Calculated properties

According to HSE, orthorhombic SrY2O4 [Cmcm] has a calculated widest gap near the Fermi level of 4.699 eV and a calculated gap between filled and empty levels of 4.699 eV. Experimentally, SrY2O4 (Pnma) has a band gap of 6.1 eV (vacuum-ultraviolet reflectance).